Computed values

According to rigid-ion Morse (force field), ordered Ge0.25Si0.75O2 (space group C2) (-0.8% (001) biaxial strain) has a volume of 14.2 Å³ per atom.

At the SCAN level, LaCu2Ge2 (lanthanum copper germanide) (space group I4/mmm) shows a density of states within about 0.2 eV of the Fermi energy of 0.261 states/eV per atom.

According to SevenNet-l3i5+D3(BJ) (machine-learned potential), GaNO4 (space group I-4) has an E_form of -0.62 eV/atom.

According to PBEsol, In3AlAs3Bi (space group Amm2) (remark: without LO-TO splitting) has an ω_max(Γ) of 292 cm-1.

According to GFN1-xTB (tight binding), In5GaP6 (indium gallium phosphide) (space group P3m1) (+1.5% [0001] uniaxial strain) has a ΔE vs. the undeformed cell of 1.636 meV atom⁻¹ and a σ (uniaxial, tension positive) of 1.405 GPa.

According to PBE+rVV10L, Mo2S2SeTe (space group P3m1) (+0.5% biaxial strain in the (0001) plane) has a mh* (harmonic average over directions) of 1.052 m_0, a ΔE vs. the undeformed cell of 0.640 meV atom⁻¹ and a mean in-plane stress σ∥ (positive = tensile) of 1.065 GPa.

According to PET-MAD-S 1.6 (machine-learned potential), Ba3Zr2Te7 (barium zirconium telluride) (space group I4/mmm) has an E_form of -1.50 eV/atom.

According to EAM (force field), intermetallic CoNi2Cu4 (space group Imm2) (+0.75% [010] uniaxial strain) has a volume of 11.5 Å³ per atom.

At the vdW-DF-cx level, Ag2PbO2 (silver plumbite) (space group C2/c) (+3% (001) biaxial strain) shows a ΔE vs. the undeformed cell of 3.592 meV atom⁻¹ and a mean in-plane stress σ∥ (positive = tensile) of 1.125 GPa.

According to PBE, Mo2N (space group R-3m) (-1.5% biaxial strain in the (0001) plane) has a volume of 11.9 Å³ per atom. Experiment gives unstrained Mo2N (I41/amd) a volume of 11.76 Å³/atom (diffraction).

According to PBEsol, RbNaCuBr4 (rubidium sodium copper bromide) (space group I-4m2) has a density of states within about 0.2 eV of the Fermi energy of 0.410 states/eV per atom, a spin polarization P close to the Fermi level of 12.16 % and a maximum site-projected spin moment of 0.157 μB.

According to PBEsol, YScGa2N4 (yttrium scandium gallium nitride) (space group R-3m) has a softest optical mode frequency at q = 0 (negative if unstable) of 85.39 cm-1.